DFT results

Within HSE06, the Bi_S defect (next to 1 Ge) in melilite-type Sr₂ZnGe₂OS₆ (site fraction 1/12) (remark: doubtful: a hybrid seldom loses a moment, so this one has probably kept a false state from its start) is found to have a computed largest energy gap near the Fermi level of 0.971 eV, a computed E_gap (HOMO-LUMO) of 0.000 eV, a M_tot per cell of 0.000 μ_B and a maximum site-projected spin moment of 0.000 μ_B. In the lab, undoped Sr2ZnGe2OS6 (P-421m) shows a band gap of 3.0 eV (optical). A neutral Hg vacancy (site 5 of 5) in Hg5ZnTe6 in P3m1 (48-atom cell) was studied in r²SCAN (remark: doubtful: the moment doesn't fit the electron count, so bands are partly filled on this k-mesh), where its M_tot per cell equals 1.27 μ_B and its maximum site-projected spin moment equals 0.089 μ_B. Within HSE06, the neutral Pt_Ta defect in TaPtS₂Se₂ in P3m1 (calculated in a cell of 24 atoms) is found to have a density of states within about 0.4 eV of the Fermi energy of 0.239 states/eV per atom. The (001) surface of Rb2MoO2S2 in C2/c (12.7 Å film) was studied in optB88-vdW (remark: doubtful: it includes the strain energy of another functional's geometry), where its surface energy γ equals 0.27 J/m2. The (001) surface of CsInBr2 in C2/c (13.3 Å film) was studied in HSE06, where its electron affinity (EA) equals 1.62 eV. The W_Zr defect in LaZrTe₃ in C2/m (site fraction 1/6) was studied in PET-OMat-S (machine-learned potential), where its substitution energy equals 3.04 eV. Ga substituting for Ge (site 1 of 3) in Pt2Ni12Ge7 in P-6 (1 in 14) was studied in PBEsol, where its density of states within about 0.4 eV of the Fermi energy equals 0.572 states/eV per atom. Within vdW-DF-cx, a 2D slab of PbO in P6₃mc (4-layer) (remark: doubtful) is found to have an electron affinity (EA) of 2.38 eV. Ca₂NiCu in R3m was studied in MACE-MPA-0 (machine-learned potential) (remark: without LO-TO splitting), where its ω_max(Γ) equals 221 1/cm. rock-salt TiN was studied in PBEsol, where its density of states within about 0.4 eV of the Fermi energy equals 0.404 states/eV per atom. Within PBEsol, RbAu3Se2 in P-3m1 is found to have an average volume per atom of 28.0 Å³/atom. Experiment gives it a volume of 28.17 Å³/atom (diffraction). The (100) surface of SrInP in P4/nmm (8.6 Å slab) was studied in HSE06 (remark: doubtful: it includes the strain energy of another functional's geometry), where its surface energy γ equals 0.74 J/m2.